HSE06@PBE run on rock-salt lead monotelluride(110) surface (space group Fm3̄m), slab thickness = 11.4 Å finished: computed Eg = 0.6 eV; vs measured: bulk PbTe (rock-salt, Fm-3m): band gap 0.3 eV
r²SCAN run on tetragonal KMgAs (potassium magnesium arsenide) (space group P4/nmm) finished: computed Eg = 1.8 eV
PBE0@PBE run on thortveitite-type cadmium diarsenate(110) surface, slab thickness = 5.6 Å finished: computed Eg = 4.5 eV
PBE run on corundum-type diindium trisulfide finished: computed Eg = 0.6 eV; vs measured: In2S3 (I41/amd): band gap 2.1 eV
PBE0@PBE run on orthorhombic silver(I) nitrite (space group Imm2), isolated sheet, 1-layer finished: computed Eg = 3.3 eV
PW91 run on magnesium telluride, (110)-cut slab, ~12 Å thick, outermost Te replaced by S finished: computed Eg = 0.5 eV
HSE06 run on monoclinic NbS₂Cl₂ (space group C2/m), isolated sheet, 1-layer (remark: doubtful: the step to a band edge, which was taken from another method's bands, may not hold here) finished: computed Eg = 2.7 eV; vs measured: bulk NbS2Cl2 (C2/m): band gap 1.89 eV (single crystal, 298 K, indirect, optical absorption)
PBE run on niobium disilicide, (0001)-cut slab, ~13 Å thick, outermost Nb replaced by Mo finished: computed Eg = 0.0 eV
PBE run on rhombohedral lithium metaniobate (space group R3c) finished: computed Eg = 3.5 eV; vs measured: band gap 3.97 eV (optical absorption edge)
HSE06@PBE run on tetragonal ordered Ga₀.₂Al₀.₈As₀.₈P₀.₂ (space group I4̄) finished: computed Eg = 2.1 eV
PBE0 run on diamond (carbon) finished: computed Eg = 6.5 eV; vs measured: band gap 5.33 eV (diamond, indirect)
GW (G₀W₀@PBEsol) run on zinc-blende beryllium monosulfide (space group F4̄3m) finished: computed Eg = 4.3 eV; vs measured: band gap 5.5 eV